DFT results

| compound | space group | case | theory | remark | result | expt. |
|---|---|---|---|---|---|---|
| TaW7 | Immm | - | r2SCAN | - | formation energy per atom -0.05 eV per atom | - |
| Y2Ag | P-62m | at 2 GPa | PET-OMAD-S (machine-learned potential) | - | V/N 25.5 Å3/atom | - |
| C4H2N10O7 | Pc | at 1.5 GPa | DD-PBE0 | - | calculated minimum direct band gap 4.346 eV | - |
| C4H5BrClN3 | P-1 | at 0.5 GPa | HSE06+D3(BJ) | - | V/N 11.5 Å3/atom | C4H5BrClN3 (P-1) at ambient pressure: volume 11.97 Å³/atom (158 K, diffraction) |
| Ta5Mn4Ni | P4/mmm | biaxial ε∥ = +3%, (001) plane | HSE06 | - | calculated bandgap 0.00 eV | - |
| Sr4Mg4SnPb3 | Pm | - | PBEsol | - | formation energy per atom -0.53 eV per atom | - |
| BN | Fmm2 | +1.5% shear strain between [100] and [010] | N12-SX | - | calculated bandgap 4.75 eV | unstrained BN (phase not stated): band gap 6.0 eV |
| SrTiV2O8 | P-3m1 | +2.4% biaxial strain in the (11-20) plane | LDA | - | calculated bandgap 2.21 eV | - |
| Cs2KGaF6 | Fm-3m | +3% uniaxial strain along [001], other dimensions held | mBEEF | - | calculated minimum direct band gap 7.155 eV | - |
| VNi2Si3 | Fmmm | - | PBEsol | - | formation energy per atom -0.35 eV per atom | - |
| NbMoCo8Al2 | P3m1 | - | PBEsol+DMFT | - | largest screened d-shell local moment in the paramagnetic phase 0.381 Bohr magnetons; largest instantaneous d-electron local moment 1.796 Bohr magnetons; ratio of the quasiparticle effective mass to the band mass 1.501 | - |
| PtAu5 | P-62m | - | PBEsol | - | calculated bandgap 0.00 eV | - |
| TaNbWMo | P4_222 | - | rev-vdW-DF2 | doubtful: it includes the strain energy of another functional's geometry | ΔE relative to the F-43m configuration -1.457 meV/atom | - |
| In2Ga3As2Sb3 | R3m | biaxial ε∥ = +0.8%, (0001) plane | r2SCAN | - | strain energy per atom 1.255 meV/atom; average in-plane stress (σxx + σyy)/2 (tensile > 0) 0.915 GPa | - |
| B5Al2As3Sb4 | R3m | - | PBEsol | - | mean density of states in a window of roughly ±0.4 eV centred on EF 0.269 states/eV per atom | - |
| MgCdZn2Se2S2 | Cm | - | HSE06 | without LO-TO splitting | highest-frequency Γ mode without LO–TO splitting 344 1/cm | - |
| Ce2HfO6 | P-3m1 | - | r2SCAN | - | V/N 12.4 Å3/atom | - |
| V7Fe | I4/mmm | - | optB86b-vdW | - | mean density of states in a window of roughly ±0.2 eV centred on EF 1.121 states/eV per atom | - |
| PtRhNiAl3 | P4mm | - | HSE06 | doubtful: it includes the strain energy of another functional's geometry | ΔE relative to the I4/mmm configuration 5.481 meV/atom | - |
| Mg2ZnHgSe4 | Cm | uniaxial strain ε = -1% along [100] | MACE-MPA-0 (machine-learned potential) | - | strain energy per atom 0.530 meV/atom; σ_uniaxial (tensile > 0) -0.624 GPa | - |
| Hf2Nb3MoN6 | Amm2 | biaxial ε∥ = -1%, (001) plane | MACE-MPA-0 (machine-learned potential) | - | strain energy per atom 3.780 meV/atom; average in-plane stress (σxx + σyy)/2 (tensile > 0) -5.493 GPa | - |
| MnFe4Al3 | P4/mmm | - | HSE06 | doubtful: it relaxed to a cell whose proportions differ from the given one's by over 8% | mean density of states in a window of roughly ±0.2 eV centred on EF 0.277 states/eV per atom; spin polarization near the Fermi level -33.33 %; largest local spin magnetic moment μ_spin 3.981 Bohr magnetons | - |
| α-As | - | uniaxial strain ε = +3% along [11-20] | HSE06+D3(BJ) | - | V/N 20.4 Å3/atom | unstrained As (R-3m): volume 21.30 Å³/atom (4 K, diffraction) |
| LiCdInSe3 | Cm | +3% (010) biaxial strain, out-of-plane dimension fixed | r2SCAN | doubtful | directionally averaged hole effective mass (harmonic mean) 0.493 m₀ | - |
| C12H4Cl4S4 | P2_1/c | at 1 GPa | rVV10 | doubtful | directionally averaged hole effective mass (harmonic mean) 5.024 m₀ | - |
| Tl2AuI3Br2 | P-1 | - | HSE06 | - | calculated minimum direct band gap 0.984 eV | - |
| C6H12AgN2O8 | P-1 | +2.4% (001) biaxial strain, out-of-plane dimension fixed | r2SCAN+D3(BJ)-ATM | - | mean density of states in a window of roughly ±0.4 eV centred on EF 0.097 states/eV per atom | - |
| Pt3Al | Pmmn | - | r2SCAN | - | mass per unit volume 17.05 g/cm³; mean distance to the closest neighbouring atom 2.730 Å; cell length a 4.476 Å; cell length b 5.565 Å; length of lattice vector c 4.787 Å; mean distance between the platinum site and the 12 closest atoms 2.763 Å | Pt3Al (phase not stated): density 17.453 g/cm³ (X-ray) |
| ScTa2Sn4 | I4/mmm | - | HSE06 | without LO-TO splitting | highest-frequency Γ mode without LO–TO splitting 203 1/cm | - |
| COSe | R3m | - | rVV10 | without LO-TO splitting | highest-frequency Γ mode without LO–TO splitting 1916 1/cm | - |
| ordered HgAs0.75P1.25 | P1 | - | LDA | doubtful: it includes the strain energy of another functional's geometry | formation energy per atom 0.04 eV per atom | - |
| Y2Ir6Al | C2/m | on the lattice of Y2Pt6Al | PBEsol | - | mean density of states in a window of roughly ±0.2 eV centred on EF 0.744 states/eV per atom | - |